RhFe2 (space group Fd-3m) by PBEsol (remark: without LO-TO splitting) => highest zone-center phonon frequency 361 cm-1
calcium fluorotitanate (space group Fm-3m) by PBEsol (remark: without LO-TO splitting) => highest zone-center phonon frequency 643 cm-1
ZrSi2C3 (space group I-4m2) by PET-OMAD-S (machine-learned potential) (remark: without LO-TO splitting) => highest zone-center phonon frequency 781 cm-1
Ga3BP4 (space group R3m) by GFN1-xTB (tight binding) (remark: without LO-TO splitting) => highest zone-center phonon frequency 645 cm-1
cubic yttrium sesquioxide (space group Ia-3) by PBEsol (remark: without LO-TO splitting) => highest zone-center phonon frequency 584 cm-1; vs observed: highest zone-centre phonon 592 cm⁻¹ (powder, Raman)
Mo5Ti (space group Cmmm) by r²SCAN (remark: without LO-TO splitting) => highest zone-center phonon frequency 307 cm-1
CuCrTe4 (space group P2/m), ε_biax = +3% in the (100) plane by MACE-MPA-0 (machine-learned potential) (remark: without LO-TO splitting) => highest zone-center phonon frequency 194 cm-1
ordered Mg0.25Cd0.25Zn0.5S (space group Cm), (001) in-plane biaxial strain of +2.4%, no out-of-plane cell relaxation by r²SCAN (remark: without LO-TO splitting) => highest zone-center phonon frequency 326 cm-1
PbCdF6 (space group R-3), ε_biax = +1.5% in the (0001) plane by HSE06 (remark: doubtful: it relaxed to a cell whose proportions differ from the given one's by over 8%; without LO-TO splitting) => highest zone-center phonon frequency 574 cm-1
AgNa2BiBr6 (space group R3) by PET-MAD-S 1.6 (machine-learned potential) (remark: without LO-TO splitting) => highest zone-center phonon frequency 161 cm-1
AlZr4N3 (space group Pm-3m) by HSE06 (remark: without LO-TO splitting) => highest zone-center phonon frequency 551 cm-1
Au2SiS3 (space group Cmc2_1) by MACE-MPA-0 (machine-learned potential) (remark: without LO-TO splitting) => highest zone-center phonon frequency 452 cm-1
Ga3AlPBi3 (space group Pmm2) by HSE06 (remark: without LO-TO splitting) => highest zone-center phonon frequency 351 cm-1
ordered ScSe0.5Te0.5 (space group R3m) by PBEsol (remark: without LO-TO splitting) => highest zone-center phonon frequency 243 cm-1
CuWTi (space group P4/nmm) by EAM (force field) (remark: without LO-TO splitting) => highest zone-center phonon frequency 261 cm-1
Ni2PdVGe2 (space group P4mm) by PBEsol (remark: without LO-TO splitting) => highest zone-center phonon frequency 298 cm-1